Within r2SCAN, HfBa2S4 (I4/mmm, tetragonal) is found to have a volume of 27.5 Å³ per atom. Within r2SCAN, Al6Ir2CoTi3 (Cmmm, orthorhombic) is found to have a volume of 14.5 Å³ per atom. Sc4As3Se (Cmmm) was studied in HSE06, where its volume equals 20.3 Å³ per atom. Experiment gives unstrained ZnSe (F-43m) a volume of 22.76 Å³/atom (diffraction). Within SOGGA, zinc-blende ZnSe (+1.5% uniaxial strain along [001]) is found to have a volume of 22.2 Å³ per atom. Within PBEsol, MgPb3S4 (Amm2, orthorhombic) is found to have a volume of 23.9 Å³ per atom. vanadium tetraphosphide (C2/m, monoclinic) was studied in PBEsol, where its volume equals 15.1 Å³ per atom. Within r2SCAN-L, HfAuAl (P63/mmc) is found to have a volume of 18.0 Å³ per atom. Within r2SCAN, AlIn4P5 (I-4m2, tetragonal) is found to have a volume of 24.6 Å³ per atom. Cu2GaAlSe4 (I-4) was studied in HSE06, where its volume equals 22.1 Å³ per atom. RbGeAs (P3m1) was studied in PET-OMat-S (machine-learned potential), where its volume equals 30.3 Å³ per atom. Within PBEsol, CdHgS2 (Cm, monoclinic) is found to have a volume of 25.0 Å³ per atom. In experiments on ZnO (P63mc), the volume is 11.80 Å³/atom (diffraction). B4 zinc monoxide was studied in r2SCAN, where its volume equals 11.9 Å³ per atom. Pd2MgCa2 (C2/m, monoclinic) was studied in PET-OMAD-S (machine-learned potential), where its volume equals 22.0 Å³ per atom. Hf3S4Se2 (P3m1) was studied in rVV10, where its volume equals 23.7 Å³ per atom. AlInNi2Pt2Ti2 (P-4m2, tetragonal) (at 9 GPa) was studied in r2SCAN, where its volume equals 14.0 Å³ per atom. Within HSE06, Sn2Si2CGe3 (Amm2, orthorhombic) is found to have a volume of 21.5 Å³ per atom.